Simulation summary

According to DFT-HSE06, trigonal TiSi₂C₃ (No. 156) (pressure: 10 GPa) has a theoretical minimum direct energy gap of 2.017 eV.
According to DFT-r2SCAN, tetragonal PdNb₂Ti₃ (No. 123) has an average volume per atom of 17 Å³/atom.
According to SCAN+rVV10, Zn3Ga3SbAs2S3 (Cm) has a hole effective mass mh* harmonically averaged over directions of 0.159 m0.
According to SG4, BaSrAg4 (Immm) has an average volume per atom of 27 Å³/atom.
According to r²SCAN+D3(BJ), C6N4 (P21/c) (at 0.5 GPa) has a lowest q = 0 optical phonon frequency ν_opt (minus sign if imaginary) of 45.99 cm-1.
According to HISS, rhombohedral In₄NPAs₂ (No. 160) has an average volume per atom of 24 Å³/atom.
According to DFT (LDA), rhombohedral Ba₄N₂HBr (No. 166) has a theoretical energy band gap of 0.8 eV.
At the DFT-HSE06 level, tetragonal Cd₂NaRbP₂ (No. 99) shows a theoretical minimum direct energy gap of 0.870 eV.
According to r²SCAN0+SOC, monoclinic Sn₂CaK₂S₄ (No. 12) (ε_biax = +3.6% in the (100) plane, all other strains zero) has a theoretical minimum direct energy gap of 2.376 eV.
At the PET-MAD-S 1.6 (machine-learned potential) level, rhombohedral Sn₂SrAs₂ (No. 166) shows an average volume per atom of 28 Å³/atom. Experimentally, it has a volume of 27.27 Å³/atom (diffraction).
According to DFT-HSE06, η-Sn₄Au (No. 68) (-0.8% (010) biaxial strain) has a theoretical energy band gap of 0.0 eV.
According to WC, orthorhombic WMoGe₂Si₂ (No. 65) has a DOS near EF (about ±0.2 eV) of 0.155 states/eV per atom.
At the WC level, monoclinic AgKCsSb (No. 11) (ε_biax = -3.6% in the (001) plane, all other strains zero) shows a theoretical energy band gap of 1.0 eV.
According to DFT-PBEsol, tetragonal Ca₃STe₂ (No. 139) has an incompressibility of 44 GPa.
According to r²SCAN+SOC, orthorhombic La₃SbBi₂ (No. 71) has a DOS near EF (about ±0.4 eV) of 0.173 states/eV per atom.
According to PET-OMAD-S (machine-learned potential), trigonal platinum ditelluride (No. 164) has an average volume per atom of 24 Å³/atom. In the lab, PtTe2 (P-3m1) shows a volume of 24.43 Å³/atom (diffraction).
According to DFT-r2SCAN, ScNbO4 (Pnc2) has a density of 4.783 g/cm3, a ⟨dNN⟩ of 1.938 Å, a lattice parameter along the a axis of 5.104 Å, a b lattice parameter of 4.813 Å, a unit-cell parameter c of 5.705 Å and a Sc-site bond length averaged over the 6 nearest neighbours of 2.114 Å.
According to HISS, trigonal MgCdSSe (No. 156) has an average volume per atom of 26 Å³/atom.
According to DFT-r2SCAN, monoclinic PtPd₂Rh₃La₃Ca₃ (No. 5) has a formation enthalpy of -0.8 eV atom⁻¹.
According to DFT (LDA), AgCNS (Pnnm) (-1.5% biaxial strain in the (001) plane) has an average volume per atom of 18 Å³/atom. Experimentally, unstrained AgCNS (Pnnm) has a volume of 20.16 Å³/atom (diffraction).
At the DFT-r2SCAN level, tetragonal InScN₂ (No. 141) (-0.75% (001) biaxial strain) shows a strain energy per atom of 1.572 meV atom⁻¹ and a mean in-plane stress (negative in compression) of -2.554 GPa.
At the r²SCAN+D3(BJ) level, 3R-WS2 (R3m) (-0.5% uniaxial strain along [11-20]) shows a strain energy per atom of 0.361 meV atom⁻¹ and a σ_uniaxial (tensile > 0) of -1.227 GPa.
At the DFT (LDA) level, trigonal Zr₂HfS₆ (No. 162) shows an average volume per atom of 21 Å³/atom.
At the DFT-r2SCAN level, cubic Pd₂Mg (No. 227) (remark: doubtful) shows a DOS near EF (about ±0.2 eV) of 0.539 states/eV per atom.